Calculated properties

Within r2SCAN+rVV10, BaLa2Se4 in I-42d is found to have a modulus of rigidity of 32 GPa and a Young's modulus of 80 GPa.
Within r2SCANh, ZnHfTeO6 in R3, #146 is found to have a formation energy from the elements of -2.1 eV per atom.
Within r2SCAN+U, FeTiO3 (iron(II) titanate) in Cm, #8 is found to have a computed band gap of 1.5 eV.
Nb5Se4 in I4/m, #87 was studied in r2SCAN+rVV10, where its density ρ equals 7.69 g cm⁻³, its E_hull (compound itself excluded from the hull) equals 1 meV per atom, its cohesive energy equals 5.78 eV per atom and its Fermi-level density of states equals 0.52 per eV per atom.
Within r2SCAN+rVV10, UOBr in P4/nmm, #129 is found to have a total magnetic moment per atom of 0.0 μ_B/atom.
FeZrOF5 in Cmcm was studied in PBE, where its formation energy from the elements equals -2.9 eV per atom.
Within r2SCAN+rVV10, Be3CrO5H in P-3m1, #164 is found to have a density ρ of 3.61 g cm⁻³, an E_hull (compound itself excluded from the hull) of 41 meV per atom and a cohesive energy of 5.76 eV per atom.
Ni2Fe(CN)6 in P-31m, #162 was studied in r2SCAN, where its highest magnetic moment on any atom equals 1.61 Bohr magnetons, its magnetisation μ0M equals 0.26 T and its min(E_non-FM) − EFM equals 1 meV per magnetic atom.
SmAlO3 in Pnma was studied in PBE, where its cell volume per atom equals 11 Å^3/atom. In experiments on it, the volume is 10.46 Å³/atom (diffraction).
Within PBE, Cs3NbSn5 in Cmcm, #63 is found to have a total magnetic moment per atom of 0.0 μ_B/atom.
BaLaCuGaO5 in Cc was studied in HSE06, where its computed minimum direct band gap equals 3.64 eV.
Within r2SCAN, Ni5PtZn2 in P-4m2 is found to have a formation energy from the elements of -0.2 eV per atom.
Na2VCl4 in Cmmm, #65 was studied in r2SCAN+U, where its formation energy from the elements equals -1.9 eV per atom.
NaBa11Nd6Zn36 in Imm2, #44 was studied in PBEsol, where its density ρ equals 6.13 g cm⁻³ and its Fermi-level density of states equals 0.64 per eV per atom.
Within r2SCAN, orthorhombic divanadium carbide is found to have a modulus of rigidity of 125 GPa and a Young's modulus of 322 GPa.
AuVF6 in P-1, #2 was studied in r2SCAN+U, where its highest magnetic moment on any atom equals 0.71 Bohr magnetons and its magnetisation μ0M equals 0.00 T.